Calculated properties

Sb₂SO₅ in Cm, pressurized to 5 GPa; CAM-B3LYP; theoretical band gap: 6.1 eV
Al₄Ag₃InCo₂ in Amm2; DFT-PBEsol; net moment: 0.1 μB/atom
AlNi₂In in P4/mmm; r2SCAN+rVV10; energy of formation: -0.4 eV/atom
tetragonal BaTiO3 in P4mm; SCAN; theoretical smallest direct gap: 2.669 eV; vs measured: smallest direct gap 3.13 eV (tetragonal, single crystal, 298 K, from k^2 extrapolation, optical absorption edge)
hexagonal GST; MS2 (remark: doubtful: the k-mesh, or the interpolation on it, may be too coarse); density of states within about 0.2 eV of the Fermi level: 0.105 states/eV per atom
Ag₂Se₃ in Immm; r2SCAN+SOC; density of states within about 0.2 eV of the Fermi level: 0.335 states/eV per atom
GaRh₃ in I4/mmm; DFT-PBEsol; theoretical band gap: 0.0 eV
HfTaCN in P3m1, on the lattice of HfMoCN; DFT-PBEsol; theoretical band gap: 0.0 eV
NbZr₄C₅ in I4/m; SevenNet-l3i5 (machine-learned potential); bulk modulus: 232 GPa
Co5Pd2Ni in R3m; EAM (force field); volume: 12 Å³/atom
NiFeZr₄As₂ in Pm; rVV10; density of states within about 0.2 eV of the Fermi level: 0.832 states/eV per atom
In6AlGaSb8 in Amm2; TASK; theoretical band gap: 0.6 eV
PdCo₃Mn in Imm2; DFT-r2SCAN; density of states within about 0.2 eV of the Fermi level: 0.777 states/eV per atom; spin polarisation near the Fermi level: -52.42 %; largest spin moment on one atom: 3.115 μB
NbZrInC in P-3m1; SevenNet-l3i5 (machine-learned potential); volume: 17 Å³/atom
vanadium ditelluride in P3̄m1; AM05+SOC; net moment: 0.4 μB/atom
Ti3Ge in Pm-3n; DFT-PBEsol; bulk modulus: 135 GPa
CuAu-ordered AlInAs₂, pressurized to 2 GPa; DFT-PBEsol; mean electron mass: 0.07 m_e
PtMo₂S₆ in P3̄m1, at the lattice parameters of Zr₂PtS₆; DFT (LDA); density of states within about 0.2 eV of the Fermi level: 0.554 states/eV per atom
WTaHfN₃ in P3m1; PET-OMAD-S (machine-learned potential); energy of formation: -1.0 eV/atom
NbMnNi2 in I4/mmm; DFT-r2SCAN; theoretical band gap: 0.0 eV
SnCo₄ in R3̄m; TM (remark: doubtful: it includes the strain energy of another functional's geometry); energy of formation: 0.4 eV/atom
Heusler Co₂MnSi, (001) in-plane biaxial strain of -0.8%; SCAN; density of states within about 0.2 eV of the Fermi level: 0.277 states/eV per atom; mean Fermi velocity: 5.638 10⁵ m/s; spin polarisation near the Fermi level: 99.75 %; largest spin moment on one atom: 3.104 μB; vs measured: unstrained Co2MnSi (L21, Fm-3m): ordered moment 3.6 μB (for Mn)
In₄GaAsSb₄ in R3m; PET-OMAD-S (machine-learned potential); bulk modulus: 44 GPa
Ge₆Si₃C in I4̄m2; PET-OMat-S (machine-learned potential); elastic constant C44: 64.33 GPa; Poisson's ratio (Hill average): 0.220; Vickers hardness (empirical estimate): 7.967 GPa; longitudinal speed of sound in a polycrystal: 5.785 km/s; transverse speed of sound in a polycrystal: 3.467 km/s; elastic Debye temperature: 419.8 K
CuMo₆Ti₅ in Immm; DFT-r2SCAN; density of states within about 0.4 eV of the Fermi level: 1.202 states/eV per atom
In₅NAs₄ in I4/mmm; DFT-PBEsol; energy of formation: 0.1 eV/atom
Cr2ZrS4 in C2/m, spins alternating (001) planes; vdW-DF2; net moment: 0.0 μB/atom
InRhRuHf in P4₂/mmc; RPA@r2SCAN; energy relative to the F-43m order: 2.212 meV/atom
AgRh₅P in P4/mmm, at the lattice parameters of Pd₅AgP; DFT-r2SCAN; reflectance at 589 nm: 69.23 %; refractive index at 589 nm: 2.054; extinction coefficient at 589 nm: 4.168; refractive index at 193 nm: 1.298; extinction coefficient at 193 nm: 1.777
orthorhombic-I ZrO2 in Pbca, +3% shear strain between [010] and [001]; rigid-ion Morse (force field); energy relative to the unstrained cell: 5.054 meV/atom; shear stress: 4.748 GPa
NbKS₂ in P6̄m2; WC; volume: 20 Å³/atom; vs measured: NbKS2 (P63/mmc): volume 19.65 Å³/atom (diffraction)
CrTiZr₂S₈ in P3̄m1; rev-vdW-DF2; energy of formation: -1.4 eV/atom